{"formula": "MnZnGe2As4", "sg": "No. 26", "xc": "r2SCAN", "theoretical smallest direct band-gap energy E_g,dir [eV]": 0.26}
{"formula": "ThSnI6", "sg": "No. 163", "xc": "HSE06", "theoretical smallest direct band-gap energy E_g,dir [eV]": 3.51}
{"formula": "NiCoPt2O6", "sg": "No. 146", "xc": "HSE06", "theoretical smallest direct band-gap energy E_g,dir [eV]": 3.52, "ρ [g/cm³]": 9.45}
{"formula": "Na2Ta3Cl9", "sg": "No. 12", "xc": "HSE06", "theoretical smallest direct band-gap energy E_g,dir [eV]": 1.82}
{"formula": "Li2BaZnSbAs", "sg": "No. 12", "xc": "PBE", "theoretical smallest direct band-gap energy E_g,dir [eV]": 0.10}
{"formula": "Na2Ag2Sn", "sg": "Fdd2", "xc": "r2SCAN", "theoretical smallest direct band-gap energy E_g,dir [eV]": 0.54}
{"formula": "BiBeI4", "sg": "No. 89", "xc": "HSE06", "theoretical smallest direct band-gap energy E_g,dir [eV]": 1.33, "theoretical fundamental gap including spin–orbit effects [eV]": 0.84}
{"formula": "TaI2Br3", "sg": "No. 59", "xc": "HSE06", "theoretical smallest direct band-gap energy E_g,dir [eV]": 2.83}
{"formula": "Sr2AsH", "sg": "No. 166", "xc": "PBE", "theoretical smallest direct band-gap energy E_g,dir [eV]": 1.29}
{"formula": "CsTaN2", "sg": "No. 122", "xc": "HSE06", "theoretical smallest direct band-gap energy E_g,dir [eV]": 3.32, "lab value": "CsTaN2 (Fd-3m): band gap 2.2 eV (powder, diffuse reflectance)"}
{"formula": "NaLiTa2O6", "sg": "No. 146", "xc": "r2SCAN", "theoretical smallest direct band-gap energy E_g,dir [eV]": 4.01}
{"formula": "CsHoTe2", "sg": "I-42d", "xc": "PBE", "remark": "4f levels left out", "theoretical smallest direct band-gap energy E_g,dir [eV]": 2.50}
{"formula": "RaBaF4", "sg": "No. 166", "xc": "r2SCAN", "theoretical smallest direct band-gap energy E_g,dir [eV]": 6.99}
{"formula": "perovskite sodium nickel fluoride", "xc": "r2SCAN+rVV10", "theoretical smallest direct band-gap energy E_g,dir [eV]": 3.34}
{"formula": "SrGeN2", "sg": "No. 122", "xc": "HSE06", "theoretical smallest direct band-gap energy E_g,dir [eV]": 3.99, "ρ [g/cm³]": 5.47}
{"formula": "KInSe2", "sg": "No. 122", "xc": "HSEsol", "theoretical smallest direct band-gap energy E_g,dir [eV]": 2.26, "ρ [g/cm³]": 4.06, "E_hull (compound itself excluded from the hull) [meV per atom]": 36, "lab value": "KInSe2 (C2/c): optical gap 2.71 eV (at an unstated temperature, from a Tauc plot of absorption, on a film)"}